Computed values

* ordered LiTa₀.₅Nb₀.₅O₃ (space group R3), biaxial ε∥ = +1%, (0001) plane: PBE calculated lowest direct band-gap energy E_dir 4.096 eV
* ordered Sn₀.₁₈₇₅Si₀.₃₁₂₅Ge₀.₅ (space group Pmm2): PW91 mean atomic volume 25.3 A^3/atom
* yttrium aluminum gallium nitride YAl₄GaN₆ (space group P3m1): r²SCAN+rVV10 mean atomic volume 11.6 A^3/atom
* HfPtSi2 (space group Pmn21), -3.6% biaxial strain in the (001) plane: PBE (remark: doubtful) strain energy 32.55 meV atom⁻¹
* titanium oxide TiO₂ (space group P3₂21), biaxial ε∥ = +1.2%, (11-20) plane: PBEsol calculated band gap 3.35 eV [experiment: unstrained TiO2 (phase not stated): band gap 3.0 eV (bulk)]
* ordered Na₀.₅Li₀.₅CuS (space group Immm): r²SCAN reciprocal of the direction-averaged inverse hole effective mass 1.164 mₑ
* C4 Cr1 Ti6 Zr1 (space group P-6m2): PBEsol net magnetic moment μ 0.19 μB per atom
* HfMoCN (space group R3m): TPSS D(E) averaged from about 0.2 eV below to about 0.2 eV above EF 0.390 states/eV per atom, mean Fermi speed 5.107 10⁵ m/s
* platinum cobalt oxide PtCoO₂ (space group R-3m), -4.5% uniaxial deformation along [11-20]: PBEsol (remark: doubtful: two programs disagree under PBEsol) mean Fermi speed 5.135 10⁵ m/s
* Ge2Si3C3Sn2 (space group P3m1): vdW-DF-C09 calculated band gap 0.00 eV
* magnesium gallium phosphide MgGa₅P₄ (space group R3m): LDA D(E) averaged from about 0.2 eV below to about 0.2 eV above EF 0.278 states/eV per atom
* magnesium titanium oxide MgTi₄O₈ (space group R-3m), biaxial ε∥ = +1%, (0001) plane: PBEsol strain perpendicular to the (0001) plane -0.739 %
* NiCoIn (space group P63/mmc): RPBE (remark: doubtful) mean atomic volume 15.0 A^3/atom
* As1 B1 In4 Sb4 (space group R3m): PBE E_f 0.12 eV/atom
* ordered Mg₀.₅Cd₀.₅Se (space group R3m), biaxial ε∥ = -1%, (10-10) plane: PBE (remark: doubtful) static dielectric constant ε0 9.0
* hafnium niobium oxide HfNb₃O₈ (space group Pmmm), biaxial ε∥ = +1.6%, (001) plane: r²SCAN longest center-to-vertex distance in the Hf coordination polyhedron 2.078 Å, strain perpendicular to the (001) plane -0.812 %
* niobium arsenide NbAs₂ (space group I4/mmm): PBEsol D(E) averaged from about 0.2 eV below to about 0.2 eV above EF 0.464 states/eV per atom, mean Fermi speed 8.115 10⁵ m/s, GH 100.2 GPa, Hill-averaged Young's modulus 246.9 GPa, C11 270.8 GPa, C12 111.2 GPa
* Cd1 Pb4 Se1 Te4 (space group R3m): rev-vdW-DF2 calculated lowest direct band-gap energy E_dir 0.723 eV
* copper gallium scandium oxide Cu₂GaScO₄ (space group P-3m1): PBEsol (remark: doubtful) reciprocal of the direction-averaged inverse hole effective mass 1.037 mₑ
* Au1 Pd1 Sb1 Sn1 (space group P3m1): PBEsol lowest optical phonon frequency at Γ (imaginary shown as negative) 65.69 cm⁻¹
* scandium aluminum oxide ScAlO₃ (space group C2/m), biaxial ε∥ = -0.75%, (001) plane: PET-OMat-S (machine-learned potential) mean atomic volume 10.6 A^3/atom [experiment: unstrained ScAlO3 (Pnma): volume 9.30 Å³/atom (283 K, diffraction)]
* copper oxide Cu₂O (space group Pn-3m): GW (G0W0 from LDA) calculated lowest direct band-gap energy E_dir 1.330 eV [experiment: band gap 2.06 eV (cuprite)]
* ordered PbZnSe₁.₅Te₀.₅ (space group Pm), at the lattice parameters of Cd₂Zn₂Se₃Te: PBEsol average nearest-neighbor distance 2.548 Å, average Pb-site bond length (4 nearest neighbors) 2.959 Å
* CdTe (space group P63mc): PBEsol reciprocal of the direction-averaged inverse hole effective mass 0.143 mₑ [experiment: CdTe (F-43m): hole mass 0.72 m_e]
* wadsleyite (Mg2SiO4) (space group Imma): HSE06@PBE calculated band gap 6.61 eV [experiment: Mg2SiO4 (forsterite, Pnma): optical gap 7.5 eV (single crystal, onset of absorption, possibly excitonic, band gap may be higher, optical transmission)]
* CuZn2ScSe4 (space group I-42m): PBE mean atomic volume 24.3 A^3/atom
* B1 Fe1 N1 P1 (space group P-6m2): rev-vdW-DF2 (remark: not the ground state) D(E) averaged from about 0.2 eV below to about 0.2 eV above EF 0.518 states/eV per atom, mean Fermi speed 3.449 10⁵ m/s, degree of spin polarisation around EF 20.73 %, largest atomic spin magnetic moment 1.175 μ_B
* calcium lead tin oxide CaPbSn₂O₆ (space group P4/mmm): PBE me* 0.22 mₑ
* Ge2 Nb1 Si2 Ti3 (space group Pmmm): PBE D(E) averaged from about 0.2 eV below to about 0.2 eV above EF 0.625 states/eV per atom, GH 50.99 GPa, Hill-averaged Young's modulus 135.2 GPa
* scandium aluminum niobium oxide ScAlNb₂O₈ (space group C222), biaxial ε∥ = +3.6%, (010) plane: optB88-vdW (remark: doubtful) reciprocal of the direction-averaged inverse hole effective mass 1.739 mₑ
* cerium palladium silicide CePd₂Si₂ (space group I4/mmm), biaxial ε∥ = -0.8%, (001) plane: PW91 Fermi-level density of states 1.161 states/eV per atom
* silver titanium cobalt carbide AgTiCo₆C₂ (space group P4/mmm): PBE (remark: doubtful: it includes the strain energy of another functional's geometry) E_f -0.05 eV/atom